r²SCAN predicts that Th2SnO5 (P21/m) has a volume of 16.2 A^3/atom.

r²SCAN gives K3Ba70(BO3)24P23 (P-3m1) a volume of 22.6 A^3/atom.

r²SCAN gives Ti4C3Te (P63/mmc) a volume of 12.5 A^3/atom.

r²SCAN gives Mo3IrC2 (P-6m2) a volume of 11.9 A^3/atom.

r²SCAN predicts that SrCe2O4 (Cc) has a volume of 14.9 A^3/atom.

r²SCAN predicts that Al3VO6 (Pna21) has a volume of 9.5 A^3/atom.

HSE predicts that GdLu2H3O3 (P-6) has a volume of 10.3 A^3/atom.

r²SCAN predicts that ScPd5Sn (P4/mmm) has a volume of 17.1 A^3/atom.

r²SCAN predicts that CaSc2O4 (Fd-3m) has a volume of 13.3 A^3/atom. Experimentally, CaSc2O4 (Pnma) has a volume of 11.80 Å³/atom (diffraction).

r²SCAN+rVV10 predicts that NaInSe2 (R-3m) has a volume of 23.7 A^3/atom. In experiments on it, the volume is 23.79 Å³/atom (diffraction).

r²SCAN gives Y4SiN4 (Cmcm) a volume of 14.8 A^3/atom.

HSE gives KNdTe2 (R-3m) a volume of 37.8 A^3/atom. Experiment gives KNdTe2 (R-3m) a volume of 36.97 Å³/atom (diffraction).

r²SCAN+rVV10 predicts that BaAgCuGeS4 (I-4) has a volume of 22.1 A^3/atom.

r²SCAN predicts that LiCu5As2S8 (Pm) has a volume of 18.4 A^3/atom.

r²SCAN gives Ni4GeSi (P-6m2) a volume of 11.1 A^3/atom.

r²SCAN predicts that Pd7S2 (P-4m2) (treated as non-magnetic) has a volume of 16.4 A^3/atom.